Formula & Symmetry & Theory & Result & experiment \\
\hline
monoclinic NaSbS2 & C2/c & rev-vdW-DF2 & volume 23.8 Å³/atom & NaSbS2 (P-1): volume = 23.95 Å³/atom (diffraction) \\
Ca1 O2 Yb1 & #166 & PBE0 & computed band gap 2.07 eV & - \\
Pd2Sb & P-62m & r2SCAN & bulk modulus 137 GPa & - \\
Ba3 Lu4 O9 & #146 & r2SCAN & volume 16.1 Å³/atom & volume = 16.24 Å³/atom (diffraction) \\
Ba1 Br1 P1 & #63 & PBE & net magnetic moment 0.00 μB/atom & - \\
PN2H & C2 & r2SCAN & formation energy -0.37 eV/atom & - \\
Ba1 Cu2 Fe2 S5 & #74 & r2SCAN & formation energy -0.77 eV/atom & - \\
Br3 Sc1 & #148 & r²SCAN+rVV10 & volume 29.9 Å³/atom & - \\